DFT results

DFT (PBEsol) gives TiMoNi₂Zn₂ [P-3m1] (remark: without LO-TO splitting) a highest-frequency Γ mode without LO–TO splitting of 301 cm-1.
HSE06 hybrid DFT gives Sr4ZnO5 [I4] a computed E_g (direct) of 4.180 eV.
HSE06 hybrid DFT predicts that Al₄P₂AsSb [Amm2] (+1.5% (001) biaxial strain) has a computed E_g (direct) of 1.339 eV.
PET-OMat-S (machine-learned potential) gives RbAuC₂ [P4/mmm] an atomic volume of 27.8 Å^3/atom.
DFT-LDA predicts that AlB2-type zirconium diboride ([11-20]–[1-100] shear strain: +6.75%) has a softest optical mode frequency at q = 0 (negative if unstable) of 438.7 cm-1.
DFT (PBEsol) predicts that MgTiCu₄ [F-43m] has a softest optical mode frequency at q = 0 (negative if unstable) of 99.32 cm-1.
optB88-vdW predicts that La4SiSeS2 [P2/m] (remark: doubtful: it includes the strain energy of another functional's geometry) has an enthalpy of formation of -1.90 eV atom⁻¹.
MACE-MPA-0 (machine-learned potential) predicts that MoAgNi₂ [I-4m2] has an atomic volume of 13.7 Å^3/atom.
DFT (PBEsol) predicts that Sn₂HfGeN₄ [Cm] (uniaxially strained by +2% along [010]) has a static dielectric constant κ of 22.6.
r2SCAN meta-GGA gives KSbS₂ [C2/c] (uniaxially strained by +0.75% along [010]) a strain energy E_s of 0.068 meV atom⁻¹ and an axial stress under uniaxial loading (tensile positive) of 0.086 GPa.
r2SCAN meta-GGA gives VAu₅ [P2/m] an atomic volume of 17.2 Å^3/atom.
HSE06 hybrid DFT gives dimanganese boride [I4/mcm] (+2% (100) biaxial strain) an atomic volume of 8.5 Å^3/atom. Experiment gives unstrained Mn2B (I4/mcm) a volume of 9.29 Å³/atom (diffraction).
PET-OMat-S (machine-learned potential) gives Pb2MgS3 [P-3m1] an enthalpy of formation of -0.79 eV atom⁻¹.
DFT (PBEsol) gives LaBiO₂Te [I4mm] a softest optical mode frequency at q = 0 (negative if unstable) of 54.24 cm-1.
PET-OMat-S (machine-learned potential) gives RbYS₂ [P6₃/mmc] (+1.5% (10-10) biaxial strain) a softest optical mode frequency at q = 0 (negative if unstable) of 40.07 cm-1.
r2SCAN meta-GGA gives KCaI3 [Cmcm] an atomic volume of 40.7 Å^3/atom.
rev-vdW-DF2 gives Te₂Se [R3m] (+1.2% (0001) biaxial strain) a softest optical mode frequency at q = 0 (negative if unstable) of 85.98 cm-1, a lattice thermal conductivity (κ_xx + κ_yy + κ_zz)/3 at 300 K of 2.629 W/(m·K), a κ_L (⊥ c, 300 K) of 3.452 W/(m·K), a κ_L along the c axis at 300 K of 0.984 W/(m·K) and a mean κ_lat of the monoisotopic crystal at T = 300 K of 2.652 W/(m·K).
HSE06 hybrid DFT predicts that Pt₁₀SiGe [P-1] (remark: doubtful: the cell and its end members may not have kept one structure) has an alloy formation enthalpy from the C2/m parent compounds Pt₅Ge and Pt₅Si of 2.770 meV atom⁻¹.
r2SCAN meta-GGA gives SrCaCdAsSb [Cmc2₁] (+2% [100] uniaxial strain, lateral dimensions fixed) a softest optical mode frequency at q = 0 (negative if unstable) of 49.94 cm-1.
DFT (PBEsol) predicts that SrLu₂S₂H₄ [I4/mmm] (uniaxially strained by +1% along [100]) has an atomic volume of 14.1 Å^3/atom.
OFR2 predicts that Hf₃Au₆Zn₂Ga [Immm] (fixed Hf₃Rh₆Zn₂Ga cell) has a computed electronic band gap of 0.00 eV.
r2SCAN meta-GGA predicts that GeSi₅N₈ [F-43m] (uniaxially strained by +1.6% along [111]) has a computed electronic band gap of 3.92 eV.
HSE06 hybrid DFT gives Sc₂RuPt [P4/mmm] (+1% (100) biaxial strain) a strain energy E_s of 3.370 meV atom⁻¹ and a mean in-plane stress (negative in compression) of 3.220 GPa.
PET-OMat-S (machine-learned potential) predicts that Pt₆In₂N [Fm-3m] (remark: doubtful: the cell is unstable against strain in DFT) has an incompressibility of 183 GPa.
DFT (PBEsol) gives SrLaPd₆Au₄ [Immm] (remark: doubtful: the average over energy may be far from the value at the Fermi level itself, and can even change the other way) a N(E) within ~0.4 eV of E_F of 0.498 states/eV per atom.
WC predicts that Al5P4As [I-4m2] (-1.2% uniaxial strain along [100]) has a computed electronic band gap of 1.24 eV.
DFT (PBEsol) gives InAl4P3As2 [Imm2] (remark: doubtful) an electron band mass of 0.33 m_0.
r2SCAN meta-GGA predicts that BaMgZnGa2 [I-4m2] has a softest optical mode frequency at q = 0 (negative if unstable) of 87.14 cm-1.
DFT (PBEsol) gives MgAu₂GeO₄ [I-4] (remark: without LO-TO splitting) a highest-frequency Γ mode without LO–TO splitting of 729 cm-1.
PET-OMat-S (machine-learned potential) predicts that low-pressure magnesium boron nitride (+1.6% (10-10) biaxial strain) has an atomic volume of 12.9 Å^3/atom. Measurements on unstrained Mg3BN3 (P63/mmc) find a volume of 12.46 Å³/atom (diffraction).
mTASK gives In₃GaP₂As₂ [Amm2] a computed electronic band gap of 1.08 eV.
r2SCAN+D3(BJ) gives TiSnPtSe₆ [Cm] a hole effective mass m_h* harmonically averaged over directions of 0.444 m_0.